DFT results

| formula | symmetry | case | method | remark | result | expt. |
|---|---|---|---|---|---|---|
| B19 TiPd | Pmma | +3% uniaxial strain along [010] | revPBE | - | theoretical band gap 0.00 eV | - |
| Si5C4Ge | R3m | - | r2SCAN+rVV10 | - | energy of formation -0.05 eV per atom | - |
| SbTaO4 | Cmmm | - | GW (G0W0@PBE) | - | theoretical smallest direct gap 1.423 eV | SbTaO4 (Pna21): band gap 3.7 eV (powder, diffuse reflectance) |
| ordered W0.5Mo0.5Se2 | - | two-dimensional crystal, in-plane strain: -2%, biaxial | SCAN | doubtful | mean electron mass 0.66 electron masses | - |
| TiCo2Mn | Fm-3m, #225 | - | LDA | - | net moment 1.17 μB per atom | - |
| Sr2CdTeO6 | C2/m | - | SevenNet-0+D3(BJ) (machine-learned potential) | - | energy of formation -2.09 eV per atom | - |
| SnGe2O6 | C2, #5 | under biaxial strain of +1% in the (010) plane | TPSS | - | mean electron mass 0.42 electron masses | - |
| AuCu2Sn | Amm2, #38 | - | r2SCAN+rVV10 | - | density of states within about 0.2 eV of the Fermi level 0.271 states/eV per atom | - |
| dinickel germanide | P63/mmc, #194 | - | revPBE | - | density of states within about 0.2 eV of the Fermi level 0.648 states/eV per atom | - |
| CuNi | P-6m2, #187 | - | LDA | - | mean Fermi velocity 3.715 10⁵ m/s | - |
| CoRh2O4 | Fd-3m | - | r²SCAN | - | mean electron mass 0.55 electron masses | - |
| WReSe4 | P21/m | at 4 GPa | optB88-vdW | - | volume 20.1 Å³ per atom | - |